DFT results

Calculations on CeSn [Pm-3m] with HSE03 yield an average volume per atom of 30 Å³/atom.
With PET-OMat-S (machine-learned potential), we obtain for CsRbCd$_{2}$SbP [P-3m1] (on the lattice of CsRbZn2SbP) a single-crystal elastic constant C44 of 12.02 GPa, a Poisson's ratio ν$_{H}$ in the Hill approximation of 0.329, an isotropic aggregate V$_{P}$ of 3.257 km s⁻¹, a shear sound speed (polycrystalline) of 1.644 km s⁻¹ and a Debye characteristic temperature from elastic data of 172.1 K.
With BLYP, we obtain for Mo$_{2}$CrTaN$_{4}$ [P-3m1] an electronic density of states near the Fermi level (within about 0.2 eV) of 0.514 states/eV per atom.
With PET-MAD-S 1.6 (machine-learned potential), we obtain for WCu2Al8 [C2/m] an isotropic shear modulus μ (Hill approximation) of 51.19 GPa, a VRH Young's modulus of 133.2 GPa, a Poisson's ratio ν$_{H}$ in the Hill approximation of 0.301, an isotropic aggregate V$_{P}$ of 5.750 km s⁻¹, a shear sound speed (polycrystalline) of 3.068 km s⁻¹ and a Debye characteristic temperature from elastic data of 417.3 K.
With PET-OMat-S (machine-learned potential), we obtain for MoRu [Pm-3m] an average volume per atom of 15 Å³/atom.
With BEEF-vdW, we obtain for spinel Co3Se4 [Fd-3m] an electronic density of states near the Fermi level (within about 0.4 eV) of 0.795 states/eV per atom.
Calculations on RuCoIr$_{6}$ [P4/mmm] (at 10 GPa) with r2SCAN yield an electronic density of states near the Fermi level (within about 0.2 eV) of 1.045 states/eV per atom.
Calculations on PuSe$_{2}$ [P4/nmm] (+0.5% biaxial strain in the (001) plane) with HSE06 yield a theoretical VBM–CBM gap of 0.0 eV.
When RhSn2 (I4/mcm) is measured, the volume is 19.37 Å³/atom (diffraction). Calculations on RhSn$_{2}$ [Fddd] with PET-MAD-S 1.6 (machine-learned potential) yield an average volume per atom of 20 Å³/atom.
With HSE06, we obtain for zinc-blende TiC [F-43m] a theoretical VBM–CBM gap of 1.1 eV.
Measurements on MoS2 (P63/mmc) find an electron mass of 0.85 m_e (approximate, electron-doped surface layer, density of order 1e13 cm-2, ARPES). Calculations on 3R-MoS$_{2}$ with HSE06+D3 (remark: doubtful) yield an electron effective mass m* of 0.60 m₀.
With PET-OMat-S (machine-learned potential), we obtain for In$_{2}$Bi [Fm-3m] a lowest Γ-point phonon frequency excluding acoustic modes (imaginary reported as negative) of 81.50 cm⁻¹.